DFT results

- MgCdZn2Te4 [P-42m, tetragonal]: HISS computed Eg (direct) 2.499 eV
- BeO [P42/mnm], at 5 GPa: PET-OMat-S (machine-learned potential) cell volume per atom 7.2 Å³ per atom [experiment: BeO (P42/mnm) at ambient pressure: volume = 6.97 Å³/atom (diffraction)]
- VPd2Ag [P4/mmm, tetragonal]: PBEsol N(E) within ~0.2 eV of EF 0.929 states/eV per atom, Fermi velocity averaged over the Fermi surface 3.396 10⁵ m/s, arithmetic mean of the Voigt and Reuss shear moduli 67.36 GPa, E_Hill 179.5 GPa, C11 300.7 GPa, C12 95.58 GPa
- Ga7AlN5As3 [P3m1], -4.5% biaxial strain in the (0001) plane: HSEsol cell volume per atom 13.7 Å³ per atom
- ZrTiSi [Fmmm, orthorhombic]: PET-OMat-S (machine-learned potential) arithmetic mean of the Voigt and Reuss shear moduli 87.32 GPa, E_Hill 212.8 GPa, Voigt-Reuss-Hill Poisson ratio ν_VRH 0.218, polycrystalline longitudinal sound velocity 6.778 km/s, polycrystalline transverse sound velocity 4.069 km/s, Debye temperature from elastic wave velocities 515.7 K
- Rh4IrAl5 [P4/mmm, tetragonal]: PET-OMat-S (machine-learned potential) cell volume per atom 13.5 Å³ per atom
- Al6P2AsSb3 [P3m1], -3% biaxial strain in the (11-20) plane: r2SCAN computed Eg (direct) 0.355 eV
- La2Pd2GeAs [P-6m2, hexagonal]: PBEsol cell volume per atom 22.0 Å³ per atom